Calculated properties

Formula & Symmetry & System & Method & Remark & Result & experiment \\
\hline
In$_4$Te$_3$ & Pnnm, #58 & $\mathrm{Be_{i}}$ & the study of a defect (r2SCAN+rVV10, against HSE06's band edges) & - & formation energy of the defect with the Fermi level at mid-gap, under growth conditions that favour it 0.55 eV; ΔE$_f$ of the interstitial (E$_F$ at mid-gap, μ of the pure element) 0.51 eV & - \\
brannerite-type MgV$_2$O$_6$ & C2/m, #12 & - & r2SCAN+rVV10 & - & net magnetic moment μ 0.0 μB per atom & - \\
CdGaPS & R3m, #160 & (11$\bar{2}$0) surface & DFT (r2SCAN) & - & surface formation energy 0.6 J/m2 & - \\
Ag$_2$WO$_4$ & P$\bar{1}$, #2 & - & DFT (r2SCAN) & - & atomic volume 14 Å^3/atom & - \\
Ca$_7$Ag$_{16}$BSe$_{16}$ & Cm, #8 & - & HSEsol & - & atomic volume 22 Å^3/atom & - \\
MgPd$_6$Sb & Fm$\bar{3}$m, #225 & (111) surface, slab: large & the study of adsorption in BEEF-vdW (on RPBE's structures) & - & BEEF-vdW ensemble spread of the C* binding energy 0.40 eV; BEEF-vdW uncertainty in the adsorption energy of CH$_3$ 0.17 eV; BEEF-vdW error estimate for the adsorption energy of C relative to that of CH$_3$ 0.40 eV & - \\
cubic perovskite PbTiO$_3$ & - & - & r2SCAN+rVV10 & - & atomic volume 12 Å^3/atom & PbTiO3 (P4mm): volume 12.68 Å³/atom (298 K, diffraction) \\
ZnHfN$_2$ & Pna2$_1$, #33 & (010) surface & r2SCAN+rVV10 & - & surface formation energy 2.0 J/m2 & - \\
Sc9In3O2 & P-3m1 & - & DFT (r2SCAN) & - & crystal elongation from the Wulff construction 1; particle flatness (Wulff model) 1; largest {hkl} Wulff area fraction 42 %; average surface energy of the equilibrium crystal shape 1.23 J/m2; energy of formation of a 5 nm nanocrystal -1.063 eV atom⁻¹; sphericity Ψ of the equilibrium particle shape 0.93 & - \\
CaGa$_2$O$_4$ & P2$_1$/c, #14 & - & DFT (r2SCAN) & - & bulk modulus K 84 GPa & - \\
Hf$_7$TcO$_{16}$ & Fm$\bar{3}$m, #225 & - & r2SCAN0 & the magnetic order is undecided & maximum on-site magnetic moment 0.71 μB; magnetisation μ$_{0M}$ 0.05 T; energetic preference for ferromagnetism over the lowest-lying alternative ordering -1 meV per magnetic atom & - \\
TaNb4C4 & I4/m & - & DFT (PBEsol) & - & shear modulus 173 GPa; modulus of elasticity in tension 428 GPa & - \\